First-principles data

When trigonal InTlF6 in P-3 is calculated with HSE06, the density is 5.420 g/cm³, the mean distance to the nearest neighbour is 2.111 Å, the lattice constant a is 5.567 Å and the lattice constant c is 14.84 Å.
We ran r2SCAN+D3(BJ) on monoclinic C7H3IN4 in P21 (at p = 1.5 GPa) (remark: without LO-TO splitting) and found that its highest zone-center phonon frequency is 3234 cm⁻¹.
We ran r2SCANh on γ-Na2UF6 and found that its theoretical band gap is 2.57 eV.
We ran SevenNet-0 (machine-learned potential) on tetragonal CsHI2 in I4/mcm and found that its bulk modulus is 8 GPa.
We ran GGA-PBEsol on orthorhombic Zr4In2AlGa in Cmmm (biaxial ε∥ = -2%, (001) plane) and found that its volume is 19.5 Å³ per atom.
We ran GGA-PBEsol on cubic TiS2 in Fd-3m (-2.4% uniaxial strain along [001], other dimensions held) and found that its energy relative to the unstrained cell is 3.709 meV/atom and its uniaxial stress, positive in tension is -2.104 GPa.
When hexagonal AuCuFe2O4 in P-6m2 (biaxial ε∥ = -2.4%, (0001) plane) is calculated with PBEsol+SOC, the net magnetic moment is 0.91 μB per atom.
We ran HSE06 on KLaZr2O6 in Amm2 and found that its theoretical smallest direct gap is 5.141 eV.
When cubic Cs2LiGaF6 in Fm-3m is calculated with GGA-PBEsol, the volume is 15.3 Å³ per atom. Experimentally, Cs2LiGaF6 (P-3m1) has a volume of 17.20 Å³/atom (diffraction).
We ran GGA-PBEsol on La4PTe3 in I4/mmm and found that its volume is 31.2 Å³ per atom.
When rutile TiO2 in P42/mnm is calculated with GW (G₀W₀@HSE06), the theoretical smallest direct gap is 3.634 eV. Measurements on TiO2 (P42/mnm) find a smallest direct gap of 3.2 eV (rutile).
When triclinic C6Al2Cl10N2S4 in P-1 (at p = 3 GPa) is calculated with HSE06+D3, the theoretical band gap is 1.59 eV.